* Cs2TlHg2F7 [I4/mmm, #139]: DFT-r2SCAN ΔE_f -2.12 eV/atom
* TlYSnBr6 [P-31c, #163]: DFT-HSE06 computed direct band gap 3.84 eV, computed E_g (with SOC) 3.53 eV, computed smallest direct gap including spin–orbit coupling (SOC) 3.61 eV
* Y4RhSb [P21/m, #11]: DFT-r2SCAN optical dielectric constant (real part, 633 nm) 2.2, imaginary relative permittivity (2nk) at 633 nm 13
* C22H12MnO8 [P-1, #2]: r²SCAN+rVV10 V/N 9.6 A^3/atom [experimental value: volume 10.54 Å³/atom (298 K, diffraction)]
* La3Zn2Si4 [C2/m]: DFT-r2SCAN bulk modulus K 86 GPa
* KNaYCl5 [C2/c]: r²SCAN+SOC spin-orbit-induced spin splitting in the valence band 0.00 meV, valence-band spin-splitting strength α_v 0.00 eV Å, conduction band spin-splitting energy 0.00 meV, linear spin-splitting coefficient of the conduction band 0.00 eV Å
* Ti2Rh3Sn2 [R3m, #160]: DFT-r2SCAN (remark: metallic, and in good metals electrons carry most of the heat) K/G 7.21, compressional wave velocity 4.78 km s⁻¹, shear sound velocity 1.63 km s⁻¹, average sound velocity 1.86 km s⁻¹, Debye temperature 215 K, κ_min 0.67 W/mK
* BiInSeS2 [P21/m, #11]: r²SCAN+rVV10 Se 4p PDOS per atom integrated over occupied states 4.6, centroid of the occupied Se 4p PDOS (E_VBM = 0) -2.03 eV, S 3p PDOS per atom integrated over occupied states 4.6, centroid of the occupied S 3p PDOS (E_VBM = 0) -2.17 eV
* Gd6NiCl10 [P-1, #2]: r²SCAN+rVV10 conduction-band effective mass 1.40 m₀
* ScRu2Si [Fm-3m]: DFT-r2SCAN average atomic basin volume of scandium from Bader analysis 8.8 Å3, average atomic basin volume of ruthenium from Bader analysis 17.2 Å3, average atomic basin volume of silicon from Bader analysis 12.9 Å3
* Ca2Pd2Au15 [R-3m]: DFT-r2SCAN absorptive part of the interband relative permittivity at 0.5 eV 43, absorptive part of the interband relative permittivity at 0.75 eV 27, absorptive part of the interband relative permittivity at 1 eV 20, absorptive part of the interband relative permittivity at 1.25 eV 18, absorptive part of the interband relative permittivity at 1.5 eV 19, absorptive part of the interband relative permittivity at 2 eV 13
* VMo3Se8 [P-6m2]: r²SCAN+rVV10 degree of transport spin polarisation -39 %